Relaxed structures from a DFT study of K on C's site in Si2CN4 (Aea2)

They can include metastable forms and reference structures, such as a clean host or a free molecule. Learned potentials proposed many of the starting structures, and made any amorphous part.

A periodic cell (C11KN48Si24, net moment 1 μB), relaxed in HSE06:
84
Lattice="10.9346 0 0 5.4673 -6.963 -7.2743 5.4673 6.963 -7.2743" pbc="T T T"
C 16.397 0.001 -14.29
N 13.835 -1.246 -11.909
N 18.905 1.228 -11.894
C 13.689 -0.061 -11.82
C 19.129 0.055 -11.82
N 19.332 -1.121 -11.685
N 13.56 1.124 -11.668
Si 7.658 -4.168 -9.688
Si 13.113 -4.107 -9.662
Si 8.772 4.102 -9.669
Si 14.213 4.18 -9.681
Si 10.359 -2.812 -9.64
Si 15.908 -2.848 -9.638
Si 11.526 2.793 -9.634
Si 16.895 2.886 -9.63
N 16.329 -1.189 -9.431
C 10.944 -0.008 -9.367
C 16.395 0.021 -9.438
N 16.459 1.23 -9.409
N 10.707 -1.184 -9.347
N 11.18 1.167 -9.323
N 17.042 -3.981 -8.918
N 11.598 -3.768 -8.915
N 8.836 -3.204 -8.902
N 14.354 -3.151 -8.921
N 7.522 3.164 -8.923
N 13.05 3.186 -8.904
N 10.284 3.756 -8.918
N 15.768 4.027 -8.909
Si 5.918 -4.627 -7.211
Si 11.441 -4.132 -7.244
Si 8.598 -2.917 -7.22
Si 14.246 -2.824 -7.228
Si 7.635 2.812 -7.236
Si 13.28 2.903 -7.221
Si 10.434 4.13 -7.249
Si 15.964 4.635 -7.198
N 16.267 6.32 -7.113
N 11.166 -5.786 -6.991
N 14.067 -1.132 -6.97
C 8.013 -0.077 -6.997
C 13.866 0.06 -6.98
N 7.83 1.117 -7.007
N 10.69 5.788 -7.001
N 8.18 -1.273 -6.941
N 13.678 1.253 -6.942
N 5.616 -6.33 -6.819
N 7.458 -4.038 -6.502
N 12.925 -3.669 -6.482
N 15.699 -3.457 -6.491
N 10.157 -3.24 -6.51
N 11.724 3.251 -6.515
N 6.182 3.429 -6.495
N 8.953 3.657 -6.485
N 14.422 4.015 -6.502
Si 4.982 -2.892 -4.862
Si 10.368 -2.838 -4.859
C 10.934 0.01 -4.861
Si 5.97 2.859 -4.868
Si 11.504 2.858 -4.866
Si 7.676 -4.251 -4.797
Si 13.122 -4.089 -4.819
N 10.7 -1.162 -4.754
C 5.479 -0.018 -4.766
N 5.587 1.185 -4.756
N 11.163 1.185 -4.774
Si 8.743 4.082 -4.826
Si 14.218 4.236 -4.801
N 5.372 -1.22 -4.748
N 3.453 -3.174 -4.075
N 8.884 -3.206 -4.076
N 7.498 3.144 -4.074
N 12.991 3.219 -4.082
N 10.257 3.734 -4.052
N 6.183 -3.822 -4.038
N 11.617 -3.709 -4.045
N 4.77 3.789 -4.042
N 8.217 -1.163 -2.277
N 2.636 1.156 -2.268
C 2.84 -0.026 -2.211
C 8.068 0.023 -2.198
K 10.876 0.128 -2.199
N 2.952 -1.216 -2.118
N 8.029 1.219 -2.083

A periodic cell (C11KN48Si24, charge -1), relaxed in HSE06:
84
Lattice="10.9346 0 0 5.4673 -6.963 -7.2743 5.4673 6.963 -7.2743" pbc="T T T"
C 16.4 0 -14.293
N 13.84 -1.232 -11.896
N 18.917 1.222 -11.887
C 13.677 -0.047 -11.826
C 19.132 0.046 -11.821
N 19.316 -1.132 -11.68
N 13.542 1.137 -11.681
Si 7.654 -4.168 -9.685
Si 13.116 -4.11 -9.661
Si 8.766 4.107 -9.667
Si 14.213 4.174 -9.683
Si 15.92 -2.869 -9.626
Si 10.358 -2.815 -9.639
Si 11.52 2.8 -9.636
Si 16.888 2.886 -9.625
N 10.711 -1.184 -9.353
N 16.327 -1.199 -9.419
C 10.942 -0.007 -9.377
C 16.401 0.01 -9.432
N 16.474 1.219 -9.41
N 11.172 1.169 -9.337
N 17.049 -3.995 -8.919
N 11.602 -3.766 -8.91
N 8.838 -3.199 -8.902
N 14.357 -3.159 -8.92
N 7.518 3.171 -8.921
N 13.041 3.188 -8.903
N 10.275 3.754 -8.912
N 15.757 4.012 -8.921
Si 5.905 -4.7 -7.194
Si 11.445 -4.13 -7.24
Si 8.599 -2.908 -7.219
Si 14.256 -2.83 -7.226
Si 7.62 2.829 -7.23
Si 13.276 2.905 -7.218
Si 10.43 4.127 -7.244
Si 15.971 4.699 -7.197
N 5.658 -6.286 -7
N 11.164 -5.786 -6.994
N 8.213 -1.251 -6.953
N 14.026 -1.138 -6.983
C 8.038 -0.057 -7.002
C 13.836 0.054 -6.989
N 7.857 1.136 -7.007
N 10.7 5.786 -7.004
N 16.216 6.286 -7.03
N 13.652 1.246 -6.949
N 7.459 -3.992 -6.502
N 12.933 -3.681 -6.482
N 15.711 -3.407 -6.494
N 10.166 -3.232 -6.51
N 11.711 3.238 -6.508
N 6.166 3.399 -6.492
N 8.945 3.677 -6.483
N 14.419 3.986 -6.499
Si 4.977 -2.883 -4.868
Si 10.371 -2.845 -4.855
Si 5.971 2.865 -4.868
Si 11.5 2.858 -4.853
Si 7.664 -4.231 -4.816
Si 13.127 -4.099 -4.819
C 10.932 0.007 -4.838
Si 8.74 4.097 -4.822
Si 14.221 4.228 -4.814
N 5.348 -1.21 -4.714
N 10.713 -1.17 -4.749
C 5.476 -0.01 -4.734
N 5.603 1.19 -4.717
N 11.149 1.185 -4.749
N 3.449 -3.176 -4.071
N 8.882 -3.209 -4.081
N 7.498 3.158 -4.069
N 12.99 3.221 -4.082
N 6.178 -3.808 -4.035
N 11.618 -3.725 -4.047
N 10.253 3.744 -4.049
N 4.767 3.785 -4.036
N 8.202 -1.17 -2.309
N 2.697 1.166 -2.318
C 2.867 -0.017 -2.226
C 8.068 0.017 -2.214
N 2.962 -1.208 -2.115
K 10.924 0.02 -2.148
N 8.013 1.212 -2.097

A periodic cell (C11KN48Si24, charge -2, net moment 1 μB), relaxed in HSE06 with forces of up to 0.13 eV/Å left:
84
Lattice="10.9346 0 0 5.4673 -6.963 -7.2743 5.4673 6.963 -7.2743" pbc="T T T"
C 16.365 0.057 -14.336
N 13.519 1.245 -11.953
C 19.158 -0.012 -11.914
N 18.874 1.152 -11.928
N 19.42 -1.181 -11.848
C 13.658 0.059 -11.848
N 13.843 -1.118 -11.669
Si 13.112 -4.159 -9.694
Si 7.677 -4.083 -9.667
Si 10.404 -2.819 -9.727
Si 15.863 -2.834 -9.653
Si 11.419 2.848 -9.701
Si 16.925 2.78 -9.729
Si 8.687 4.118 -9.702
Si 14.191 4.085 -9.664
N 10.832 -1.185 -9.576
C 10.946 0.009 -9.559
N 16.628 1.115 -9.64
C 16.424 -0.049 -9.49
N 11.076 1.201 -9.5
N 16.223 -1.222 -9.315
N 7.472 3.187 -8.987
N 11.608 -3.769 -8.93
N 17.087 -3.805 -8.931
N 14.331 -3.198 -8.943
N 8.887 -3.087 -8.943
N 12.915 3.203 -8.923
N 15.638 3.585 -8.916
N 10.202 3.797 -8.931
Si 11.41 -4.089 -7.255
Si 14.153 -2.792 -7.283
Si 8.721 -2.583 -7.277
Si 10.354 4.181 -7.253
Si 5.987 -4.111 -7.193
Si 13.1 2.857 -7.25
Si 7.391 3.234 -7.18
Si 15.987 3.746 -7.161
N 13.665 -1.174 -7.087
N 8.458 -0.963 -7.061
C 13.566 0.021 -7.068
C 8.336 0.269 -7.107
N 8.245 1.449 -7.116
N 10.83 5.823 -7.107
N 10.971 -5.707 -6.978
N 13.441 1.213 -7.003
N 6.392 4.708 -6.977
N 5.578 -5.608 -6.603
N 12.949 -3.779 -6.529
N 7.518 -3.575 -6.526
N 10.239 -3.054 -6.524
N 15.669 -3.053 -6.537
N 5.899 2.351 -6.464
N 11.597 3.238 -6.495
N 14.348 3.798 -6.525
N 8.881 3.908 -6.459
Si 13.1 -4.163 -4.864
Si 7.627 -4.088 -4.895
Si 4.888 -2.804 -4.852
Si 10.37 -2.777 -4.836
Si 5.972 2.594 -4.786
Si 11.436 2.88 -4.824
Si 14.227 4.132 -4.848
Si 8.68 4.221 -4.803
N 5.15 -1.159 -4.577
C 10.914 0.039 -4.581
N 11.095 1.224 -4.587
N 10.75 -1.148 -4.472
C 5.453 -0.036 -4.311
N 11.589 -3.766 -4.127
N 6.146 -3.695 -4.078
N 3.393 -3.228 -4.101
N 8.862 -3.151 -4.084
N 7.491 3.165 -4.096
N 12.956 3.229 -4.079
N 4.76 3.663 -4.09
N 10.216 3.817 -4.06
N 5.737 1.089 -3.981
N 2.936 -1.15 -2.28
C 2.824 0.044 -2.259
N 2.633 1.231 -2.179
N 8.455 -1.201 -2.106
C 8.218 -0.02 -2.146
N 8.055 1.168 -2.118
K 11.112 -0.332 -1.255

A periodic cell (C11KN48Si24, charge -3), relaxed in HSE06 with forces of up to 0.17 eV/Å left:
84
Lattice="10.9346 0 0 5.4673 -6.963 -7.2743 5.4673 6.963 -7.2743" pbc="T T T"
C 16.364 0.032 -14.356
K 11.159 -0.284 -12.828
N 19.361 -1.218 -11.958
C 19.116 -0.04 -11.976
N 18.946 1.146 -11.981
N 13.859 -1.161 -11.588
C 13.685 0.044 -11.515
N 13.455 1.21 -11.395
Si 10.397 -2.815 -9.79
N 10.932 -1.19 -9.803
Si 16.896 2.716 -9.762
Si 14.136 3.981 -9.756
Si 13.084 -4.242 -9.736
Si 7.682 -4.077 -9.666
Si 15.835 -2.899 -9.668
N 16.777 1.019 -9.656
Si 11.342 2.854 -9.729
Si 8.617 4.161 -9.719
C 10.914 0.005 -9.628
C 16.442 -0.116 -9.506
N 10.923 1.199 -9.508
N 16.127 -1.265 -9.333
N 11.579 -3.794 -8.984
N 14.308 -3.29 -8.97
N 8.872 -2.997 -8.997
N 7.41 3.214 -9.014
N 15.554 3.427 -8.967
N 17.096 -3.793 -8.91
N 12.836 3.176 -8.948
N 10.129 3.804 -8.939
N 9.103 -0.658 -7.45
Si 11.36 -4.101 -7.304
Si 14.139 -2.869 -7.315
Si 8.788 -2.311 -7.343
C 8.62 0.469 -7.268
Si 13.02 2.798 -7.293
Si 10.305 4.178 -7.262
Si 6.263 -3.779 -7.155
N 13.685 -1.229 -7.152
Si 7.335 3.281 -7.211
Si 15.911 3.706 -7.249
C 13.531 -0.041 -7.125
N 13.357 1.147 -7.059
N 8.255 1.58 -7.099
N 10.867 5.795 -7.1
N 10.955 -5.731 -7.016
N 6.268 4.728 -7.042
N 12.904 -3.815 -6.563
N 10.203 -3.075 -6.576
N 14.282 3.727 -6.569
N 15.621 -3.193 -6.545
N 7.418 -2.707 -6.475
N 5.869 2.349 -6.525
N 11.523 3.175 -6.512
N 8.811 4.004 -6.473
N 6.821 -5.13 -6.363
Si 7.482 -4.202 -5.074
Si 13.053 -4.166 -4.892
Si 10.288 -2.857 -4.875
Si 4.829 -2.817 -4.877
Si 14.171 4.064 -4.897
Si 5.943 2.57 -4.848
Si 11.403 2.793 -4.835
Si 8.666 4.212 -4.792
N 5.015 -1.148 -4.663
C 10.893 -0.044 -4.587
N 11.099 1.142 -4.586
N 10.705 -1.227 -4.524
C 5.37 -0.044 -4.388
N 11.527 -3.855 -4.172
N 8.799 -3.273 -4.163
N 4.732 3.656 -4.155
N 6.064 -3.68 -4.08
N 3.315 -3.207 -4.122
N 5.691 1.07 -4.053
N 7.455 3.133 -4.133
N 12.92 3.198 -4.096
N 10.19 3.735 -4.072
N 2.878 -1.127 -2.26
N 8.441 -1.283 -2.196
C 8.215 -0.105 -2.21
C 2.773 0.068 -2.246
N 8.007 1.086 -2.165
N 2.704 1.269 -2.226

A periodic cell (C11KN48Si24, charge +3, net moment 2 μB), relaxed in DD-RSH-CAM:
84
Lattice="10.9346 0 0 5.4673 -6.963 -7.2743 5.4673 6.963 -7.2743" pbc="T T T"
C 16.405 -0.001 -14.32
N 19.422 -1.177 -12.035
N 13.395 1.176 -12.043
C 13.653 0.014 -11.948
C 19.156 -0.016 -11.946
N 13.905 -1.144 -11.826
N 18.895 1.141 -11.83
Si 13.154 -4.159 -9.681
Si 7.733 -4.11 -9.7
Si 10.451 -2.804 -9.692
Si 15.859 -2.78 -9.708
Si 11.424 2.798 -9.69
Si 16.949 2.787 -9.706
Si 14.138 4.11 -9.7
Si 8.724 4.159 -9.681
N 10.841 -1.19 -9.494
C 10.938 -0.003 -9.513
N 11.035 1.184 -9.484
N 16.219 -1.172 -9.407
C 16.402 0.005 -9.434
N 16.584 1.182 -9.393
N 17.133 -3.723 -8.961
N 15.675 3.734 -8.961
N 11.655 -3.783 -8.927
N 8.944 -3.167 -8.93
N 14.385 -3.226 -8.917
N 7.488 3.233 -8.917
N 12.932 3.162 -8.93
N 10.221 3.779 -8.927
Si 11.463 -4.172 -7.257
Si 6.157 -3.823 -7.307
Si 14.095 -2.817 -7.287
Si 8.845 -2.738 -7.274
Si 13.031 2.737 -7.273
Si 7.78 2.817 -7.29
Si 15.718 3.826 -7.306
Si 10.412 4.17 -7.257
N 8.51 -1.106 -7.072
C 8.235 0.045 -7.061
C 13.642 -0.046 -7.054
N 13.366 1.104 -7.069
N 11.066 -5.78 -7.024
N 13.94 -1.201 -6.987
N 7.937 1.201 -6.997
N 10.809 5.779 -7.03
N 15.833 -4.767 -6.566
N 6.043 4.764 -6.56
N 12.973 -3.81 -6.498
N 7.575 -3.628 -6.494
N 15.653 -3.279 -6.471
N 10.295 -3.162 -6.493
N 11.58 3.16 -6.493
N 6.221 3.276 -6.471
N 14.299 3.629 -6.494
N 8.901 3.809 -6.499
Si 13.132 -4.189 -4.826
Si 7.675 -4.134 -4.837
Si 10.416 -2.814 -4.818
C 5.473 -0.003 -4.751
Si 11.457 2.815 -4.817
Si 14.201 4.132 -4.836
Si 8.741 4.188 -4.827
Si 4.919 -2.803 -4.744
N 5.279 -1.177 -4.749
N 5.667 1.171 -4.747
Si 6.023 2.797 -4.744
C 10.936 0.001 -4.584
N 10.729 -1.173 -4.528
N 11.141 1.176 -4.518
N 11.639 -3.769 -4.075
N 6.167 -3.741 -4.077
N 3.419 -3.215 -4.065
N 8.9 -3.213 -4.075
N 7.522 3.211 -4.066
N 12.974 3.212 -4.076
N 4.773 3.733 -4.078
N 10.236 3.772 -4.076
N 2.921 -1.146 -2.231
C 2.78 0.035 -2.215
C 8.157 -0.034 -2.216
N 8.033 1.149 -2.229
N 8.395 -1.205 -2.126
N 2.526 1.203 -2.124
K 10.931 0.005 -1.361

A periodic cell (C11KN48Si24, charge +2, net moment 1 μB), relaxed in DD-RSH-CAM with forces of up to 0.11 eV/Å left:
84
Lattice="10.9346 0 0 5.4673 -6.963 -7.2743 5.4673 6.963 -7.2743" pbc="T T T"
C 16.44 0.009 -14.327
K 11.058 -0.371 -13.072
C 13.716 0.053 -11.966
N 13.411 1.21 -12.043
N 13.895 -1.124 -11.907
N 18.86 1.246 -11.756
C 19.214 0.116 -11.717
N 19.631 -1.005 -11.645
Si 11.419 2.824 -9.781
Si 13.226 -4.2 -9.719
Si 7.801 -4.053 -9.731
Si 10.555 -2.79 -9.674
Si 15.914 -2.748 -9.747
N 10.922 1.206 -9.726
Si 16.987 2.859 -9.726
Si 14.177 4.097 -9.668
Si 8.753 4.228 -9.694
C 10.946 0.022 -9.575
N 16.186 -1.114 -9.476
C 16.435 0.052 -9.499
N 16.675 1.217 -9.472
N 10.969 -1.164 -9.439
N 17.215 -3.623 -8.991
N 14.455 -3.247 -8.962
N 12.937 3.066 -9.018
N 10.265 3.819 -8.97
N 11.744 -3.782 -8.923
N 9.029 -3.132 -8.945
N 7.527 3.286 -8.948
N 15.705 3.708 -8.936
Si 6.221 -3.808 -7.353
N 12.763 0.751 -7.445
Si 12.932 2.436 -7.417
Si 11.508 -4.165 -7.259
Si 14.149 -2.859 -7.338
Si 8.9 -2.694 -7.296
Si 7.744 2.88 -7.297
Si 15.702 3.459 -7.279
Si 10.462 4.173 -7.292
C 13.377 -0.242 -7.243
N 8.502 -1.088 -7.081
C 8.324 0.09 -7.108
N 8.135 1.262 -7.096
N 11.071 -5.765 -7.018
N 13.986 -1.248 -7.011
N 10.861 5.788 -7.035
N 4.992 -4.745 -6.559
N 14.395 2.658 -6.592
N 11.635 3.152 -6.554
N 13.031 -3.83 -6.514
N 7.64 -3.623 -6.528
N 15.706 -3.277 -6.506
N 10.351 -3.119 -6.509
N 6.237 3.21 -6.495
N 8.932 3.856 -6.541
N 14.453 4.259 -6.44
Si 7.729 -4.069 -4.859
Si 11.57 2.876 -4.86
Si 8.807 4.183 -4.866
Si 13.152 -4.086 -4.823
Si 4.952 -2.728 -4.794
Si 10.44 -2.718 -4.834
N 5.318 -1.122 -4.835
Si 6.088 2.839 -4.81
C 5.532 0.048 -4.712
Si 14.311 4.309 -4.749
N 10.708 -1.07 -4.605
C 11.013 0.084 -4.595
N 5.755 1.202 -4.571
N 11.322 1.236 -4.533
N 6.194 -3.694 -4.151
N 11.67 -3.654 -4.086
N 8.946 -3.178 -4.076
N 3.462 -3.137 -4.091
N 7.598 3.223 -4.096
N 13.053 3.352 -4.09
N 4.889 3.815 -4.064
N 10.316 3.824 -4.126
N 2.968 -1.085 -2.229
C 8.216 -0.058 -2.217
C 2.786 0.092 -2.229
N 8.099 1.131 -2.237
N 2.588 1.269 -2.168
N 8.337 -1.241 -2.149

A periodic cell (C11KN48Si24, charge +1), relaxed in DD-RSH-CAM with forces of up to 0.14 eV/Å left:
84
Lattice="10.9346 0 0 5.4673 -6.963 -7.2743 5.4673 6.963 -7.2743" pbc="T T T"
C 16.441 0.018 -14.334
K 10.98 -0.225 -13.169
C 13.699 0.057 -11.961
N 13.403 1.214 -12.021
N 13.895 -1.119 -11.91
N 19.629 -1.006 -11.661
C 19.204 0.113 -11.72
N 18.834 1.238 -11.743
Si 11.43 2.849 -9.786
Si 13.235 -4.191 -9.717
Si 7.798 -4.04 -9.724
Si 10.558 -2.775 -9.676
Si 15.934 -2.768 -9.735
N 10.926 1.228 -9.742
Si 16.995 2.853 -9.732
Si 14.181 4.093 -9.679
Si 8.757 4.228 -9.698
C 10.946 0.044 -9.592
N 10.962 -1.143 -9.453
N 16.189 -1.116 -9.499
C 16.441 0.047 -9.504
N 16.684 1.214 -9.461
N 17.235 -3.622 -8.986
N 14.464 -3.249 -8.972
N 9.035 -3.123 -8.951
N 12.945 3.071 -9.011
N 10.266 3.824 -8.963
N 11.748 -3.767 -8.929
N 7.531 3.285 -8.945
N 15.711 3.702 -8.942
N 12.728 0.754 -7.447
Si 12.93 2.428 -7.417
Si 11.518 -4.148 -7.264
Si 6.164 -3.938 -7.339
Si 14.208 -2.896 -7.324
Si 8.875 -2.713 -7.297
C 13.334 -0.256 -7.269
Si 7.753 2.878 -7.295
Si 15.707 3.453 -7.284
Si 10.465 4.178 -7.29
N 13.923 -1.27 -7.064
N 8.507 -1.092 -7.078
C 8.332 0.085 -7.109
N 8.155 1.261 -7.102
N 11.076 -5.757 -7.04
N 10.858 5.795 -7.029
N 4.986 -4.817 -6.605
N 7.63 -3.646 -6.553
N 14.399 2.649 -6.599
N 11.64 3.161 -6.551
N 13.028 -3.825 -6.512
N 15.712 -3.218 -6.497
N 10.345 -3.12 -6.515
N 6.241 3.196 -6.5
N 8.938 3.858 -6.536
N 14.457 4.248 -6.446
Si 7.707 -4.062 -4.882
Si 11.576 2.88 -4.857
Si 8.81 4.192 -4.859
Si 13.165 -4.089 -4.831
Si 4.955 -2.74 -4.83
Si 10.441 -2.727 -4.841
N 5.258 -1.1 -4.761
Si 6.093 2.839 -4.809
Si 14.322 4.309 -4.752
C 5.508 0.06 -4.668
N 10.717 -1.074 -4.61
C 11.018 0.082 -4.602
N 5.761 1.215 -4.545
N 11.322 1.235 -4.541
N 11.676 -3.655 -4.091
N 6.219 -3.633 -4.125
N 3.469 -3.15 -4.085
N 8.948 -3.186 -4.088
N 7.602 3.228 -4.096
N 13.064 3.35 -4.094
N 4.899 3.823 -4.064
N 10.323 3.826 -4.127
N 8.073 1.125 -2.262
N 8.359 -1.241 -2.155
N 2.961 -1.087 -2.224
C 8.217 -0.058 -2.229
C 2.794 0.094 -2.235
N 2.61 1.273 -2.186

A periodic cell (C11KN48Si24, net moment 1 μB), relaxed in DD-RSH-CAM with forces of up to 0.18 eV/Å left:
84
Lattice="10.9346 0 0 5.4673 -6.963 -7.2743 5.4673 6.963 -7.2743" pbc="T T T"
C 16.399 0 -14.317
N 13.879 -1.225 -11.899
N 18.887 1.213 -11.891
C 13.697 -0.051 -11.835
C 19.124 0.048 -11.839
N 19.342 -1.121 -11.731
N 13.536 1.126 -11.712
Si 7.659 -4.173 -9.678
Si 13.105 -4.106 -9.657
Si 8.774 4.102 -9.659
Si 14.212 4.178 -9.671
Si 15.903 -2.852 -9.632
Si 10.362 -2.808 -9.634
Si 11.521 2.797 -9.63
Si 16.9 2.881 -9.619
N 10.686 -1.169 -9.386
N 16.297 -1.185 -9.434
C 10.94 -0.004 -9.404
C 16.396 0.015 -9.442
N 11.194 1.159 -9.37
N 16.495 1.214 -9.418
N 17.051 -3.964 -8.907
N 11.608 -3.739 -8.893
N 8.848 -3.223 -8.893
N 14.362 -3.186 -8.903
N 7.517 3.186 -8.904
N 13.037 3.205 -8.891
N 10.274 3.735 -8.896
N 15.758 4.003 -8.893
Si 5.918 -4.607 -7.207
Si 11.44 -4.135 -7.232
Si 8.611 -2.908 -7.217
Si 14.238 -2.832 -7.219
Si 7.641 2.82 -7.225
Si 13.27 2.896 -7.215
Si 10.435 4.133 -7.236
Si 15.971 4.621 -7.193
N 16.26 6.318 -7.165
N 11.17 -5.794 -7.026
N 8.22 -1.251 -6.968
N 14.035 -1.137 -6.996
C 8.042 -0.064 -7.012
C 13.839 0.048 -7.003
N 7.857 1.123 -7.017
N 13.647 1.233 -6.969
N 10.693 5.794 -7.03
N 5.619 -6.337 -6.832
N 7.45 -4.003 -6.49
N 12.925 -3.681 -6.468
N 15.693 -3.449 -6.477
N 10.158 -3.253 -6.486
N 11.722 3.259 -6.493
N 6.189 3.419 -6.476
N 8.953 3.669 -6.469
N 14.434 3.982 -6.491
Si 4.976 -2.886 -4.853
Si 11.503 2.848 -4.85
Si 5.972 2.858 -4.853
Si 7.674 -4.235 -4.791
Si 13.125 -4.103 -4.808
Si 10.379 -2.838 -4.841
N 5.327 -1.206 -4.752
C 5.476 -0.015 -4.766
C 10.943 0.004 -4.842
N 5.624 1.176 -4.75
N 11.178 1.171 -4.766
Si 8.745 4.097 -4.813
Si 14.216 4.224 -4.799
N 10.7 -1.16 -4.742
N 3.46 -3.203 -4.056
N 8.897 -3.217 -4.061
N 7.489 3.181 -4.058
N 12.984 3.225 -4.066
N 6.19 -3.792 -4.025
N 11.628 -3.707 -4.03
N 10.25 3.718 -4.039
N 4.76 3.771 -4.028
N 8.258 -1.154 -2.278
N 2.601 1.143 -2.265
N 2.978 -1.207 -2.153
C 2.829 -0.028 -2.223
C 8.069 0.019 -2.217
K 10.848 0.171 -2.199
N 7.982 1.207 -2.128

A periodic cell (C11KN48Si24, charge -1), relaxed in DD-RSH-CAM with forces of up to 0.23 eV/Å left:
84
Lattice="10.9346 0 0 5.4673 -6.963 -7.2743 5.4673 6.963 -7.2743" pbc="T T T"
C 16.402 -0.001 -14.318
N 13.885 -1.214 -11.892
N 18.895 1.21 -11.889
C 13.684 -0.041 -11.843
C 19.125 0.042 -11.84
N 19.323 -1.128 -11.721
N 13.514 1.134 -11.723
Si 7.656 -4.173 -9.671
Si 13.111 -4.106 -9.655
Si 8.767 4.105 -9.655
Si 14.214 4.174 -9.672
Si 15.911 -2.872 -9.62
Si 10.361 -2.812 -9.636
Si 11.518 2.803 -9.635
Si 16.893 2.881 -9.618
N 10.691 -1.169 -9.388
N 16.298 -1.195 -9.428
C 10.939 -0.004 -9.411
C 16.403 0.004 -9.441
N 11.187 1.162 -9.379
N 16.507 1.203 -9.423
N 17.055 -3.977 -8.91
N 11.61 -3.739 -8.889
N 8.852 -3.218 -8.891
N 14.361 -3.185 -8.899
N 7.512 3.19 -8.902
N 13.026 3.211 -8.89
N 10.268 3.733 -8.893
N 15.75 3.987 -8.908
Si 5.901 -4.694 -7.196
Si 11.443 -4.133 -7.228
Si 8.606 -2.903 -7.214
Si 14.25 -2.834 -7.213
Si 7.628 2.834 -7.218
Si 13.267 2.902 -7.212
Si 10.43 4.13 -7.233
Si 15.976 4.693 -7.194
N 5.652 -6.277 -7.036
N 11.166 -5.794 -7.026
N 8.25 -1.232 -6.977
N 14.002 -1.139 -7.005
C 8.064 -0.047 -7.017
C 13.811 0.046 -7.01
N 7.876 1.138 -7.018
N 13.621 1.231 -6.975
N 10.703 5.792 -7.031
N 16.223 6.277 -7.049
N 7.45 -3.964 -6.487
N 12.93 -3.688 -6.469
N 15.702 -3.404 -6.48
N 10.165 -3.244 -6.49
N 11.708 3.248 -6.488
N 6.178 3.398 -6.477
N 8.946 3.685 -6.465
N 14.425 3.963 -6.486
Si 4.97 -2.877 -4.861
Si 5.971 2.866 -4.859
Si 7.663 -4.219 -4.808
Si 13.129 -4.108 -4.809
Si 10.377 -2.845 -4.84
C 10.936 0.002 -4.82
Si 11.499 2.848 -4.839
Si 8.742 4.108 -4.808
Si 14.217 4.22 -4.808
N 5.31 -1.194 -4.716
N 10.706 -1.166 -4.741
C 5.473 -0.006 -4.734
N 5.635 1.182 -4.717
N 11.165 1.171 -4.739
N 3.456 -3.202 -4.051
N 8.893 -3.218 -4.064
N 7.487 3.192 -4.054
N 12.982 3.226 -4.062
N 6.183 -3.78 -4.025
N 11.628 -3.719 -4.034
N 10.248 3.726 -4.038
N 4.757 3.77 -4.025
N 8.254 -1.155 -2.305
N 2.661 1.152 -2.314
C 2.858 -0.02 -2.238
C 8.078 0.02 -2.23
N 2.985 -1.203 -2.148
K 10.926 0.014 -2.144
N 7.974 1.205 -2.14

A periodic cell (C11KN48Si24, charge -2, net moment 1 μB), relaxed in DD-RSH-CAM:
84
Lattice="10.9346 0 0 5.4673 -6.963 -7.2743 5.4673 6.963 -7.2743" pbc="T T T"
C 16.373 0.04 -14.352
N 19.408 -1.173 -11.894
C 19.154 -0.008 -11.938
C 13.658 0.056 -11.867
N 13.498 1.234 -11.944
N 18.877 1.15 -11.939
N 13.862 -1.114 -11.721
Si 13.123 -4.156 -9.678
Si 7.675 -4.085 -9.658
Si 10.407 -2.817 -9.713
Si 15.859 -2.824 -9.654
Si 11.42 2.847 -9.692
Si 16.928 2.782 -9.717
Si 8.686 4.123 -9.692
Si 14.194 4.085 -9.657
N 10.792 -1.172 -9.569
C 10.941 0.011 -9.561
N 16.655 1.116 -9.633
C 16.417 -0.037 -9.515
N 11.106 1.192 -9.517
N 16.174 -1.198 -9.377
N 7.465 3.208 -8.973
N 11.626 -3.748 -8.916
N 17.104 -3.745 -8.915
N 14.346 -3.212 -8.919
N 8.906 -3.131 -8.926
N 12.905 3.23 -8.91
N 15.629 3.566 -8.905
N 10.192 3.778 -8.917
Si 14.162 -2.779 -7.266
Si 8.739 -2.611 -7.265
Si 5.995 -4.065 -7.185
Si 11.431 -4.102 -7.248
Si 13.089 2.858 -7.245
Si 7.373 3.273 -7.178
Si 15.978 3.748 -7.159
Si 10.34 4.17 -7.243
N 13.691 -1.155 -7.11
N 8.501 -0.999 -7.081
C 13.555 0.027 -7.091
C 8.352 0.228 -7.127
N 8.231 1.393 -7.14
N 10.773 5.819 -7.106
N 11.045 -5.737 -7.018
N 13.393 1.207 -7.035
N 6.364 4.725 -7.012
N 5.586 -5.563 -6.629
N 12.954 -3.755 -6.511
N 7.522 -3.571 -6.504
N 10.243 -3.106 -6.506
N 15.673 -3.028 -6.516
N 11.596 3.252 -6.478
N 14.351 3.76 -6.504
N 5.928 2.397 -6.441
N 8.869 3.881 -6.446
Si 13.111 -4.161 -4.854
Si 7.631 -4.092 -4.88
Si 4.893 -2.8 -4.833
Si 10.376 -2.791 -4.829
Si 5.973 2.609 -4.768
Si 11.436 2.868 -4.814
Si 14.223 4.133 -4.838
Si 8.681 4.213 -4.794
C 10.92 0.03 -4.605
N 11.122 1.205 -4.598
N 5.152 -1.163 -4.529
N 10.736 -1.147 -4.519
C 5.446 -0.035 -4.311
N 11.605 -3.757 -4.11
N 6.153 -3.688 -4.064
N 3.404 -3.235 -4.082
N 8.875 -3.173 -4.068
N 7.482 3.184 -4.07
N 12.95 3.24 -4.065
N 4.755 3.67 -4.074
N 10.205 3.788 -4.05
N 5.72 1.092 -4.017
N 2.945 -1.143 -2.281
C 2.799 0.039 -2.264
C 8.224 -0.02 -2.17
N 2.572 1.213 -2.194
N 8.476 -1.19 -2.131
N 8.043 1.159 -2.147
K 11.096 -0.303 -1.242
